Simulation summary

Ge5SiN8 in Pm, under 20 GPa pressure by HSE06@PBE => theoretical band gap 4.34 eV
Li2IrIn in F-43m by DFT (PBEsol) => theoretical band gap 0.00 eV
ZnCd2Hg3S3Te3 in Cm, (001) plane strained biaxially by +1%, remaining dimensions unchanged by PBE0 => theoretical band gap 0.81 eV
ilmenite-type LiAsO3 in R-3 by HSE06@PBE => theoretical band gap 5.78 eV
K2TaBiO6 in Fm-3m by AM05 => theoretical band gap 0.63 eV
SnReS4 in P-6m2, -3% uniaxial deformation along [1-100] by optB88-vdW => theoretical band gap 0.00 eV
In2GaAlS6 in P-6m2 by DFT (PBE) => theoretical band gap 0.41 eV
Cd2Zn3S4Se in R3m, under 1 GPa pressure by r2SCAN meta-GGA => theoretical band gap 1.77 eV
Rb2PtSi2 in P-3m1 by HSE06@PBE => theoretical band gap 0.41 eV
bismuth oxysulfide in I4/mmm, same cell size and shape as Bi2O2Se by DFT (PBEsol) => theoretical band gap 0.56 eV
Sr2AgInO4 in P4/mmm, same cell size and shape as Ba2AgInO4 by DFT (PBE) => theoretical band gap 1.15 eV
ZrCrN2 in P-3m1 by HSEsol (remark: not the ground state) => theoretical band gap 0.00 eV
Sc3AlN4 in P4/mmm by r2SCAN meta-GGA => theoretical band gap 0.50 eV
ZrSnS2Se2, two-dimensional structure, uniaxial strain εxx = +2%, x ∥ shortest lattice vector by WC => theoretical band gap 0.00 eV
CuPt-type InGaP2, under 4.5 GPa pressure by DFT (PBEsol) => theoretical band gap 0.91 eV; vs measured: Ga0.5In0.5P (CuPt-ordered, R3m) at ambient pressure: band gap 1.85 eV (298 K, ordered alloy, smallest gap observed)
Bi5SbSe4Te5 in Cm by PBE+D3 => theoretical band gap 0.21 eV
GeBiSbTe4, two-dimensional structure, biaxial in-plane strain ε = +4.8% by DFT (PBE) => theoretical band gap 0.00 eV
Ta3AlC2 MAX phase, +3% uniaxial deformation along [0001] by DFT (PBEsol) => theoretical band gap 0.00 eV
tetragonal hafnium oxide, -1.2% uniaxial deformation along [001] by AM05 => theoretical band gap 4.49 eV; vs measured: HfO2 (phase not stated): band gap 5.6 eV (approximate, gate dielectric)
LaBiAl2O6 in I-42m, under 1.5 GPa pressure by DFT (PBEsol) => theoretical band gap 2.40 eV
Al5P3As2 in R3m, -1% uniaxial deformation along [0001] by DFT (PBE) => theoretical band gap 1.34 eV
CSi3O8 in Fmm2 by HSE06@PBE => theoretical band gap 7.21 eV
CaB6 in Pm-3m, +1.6% biaxial strain in the (110) plane by rVV10 => theoretical band gap 0.00 eV; vs measured: unstrained CaB6 (cubic hexaboride, Pm-3m): band gap 1.15 eV (single crystal, ARPES combined with RIXS and x-ray absorption)
hexagonal boron nitride, +0.5% uniaxial deformation along [1-100] by rev-vdW-DF2 => theoretical band gap 3.47 eV; vs measured: unstrained BN (hexagonal, P63/mmc): band gap 5.9 eV (direct)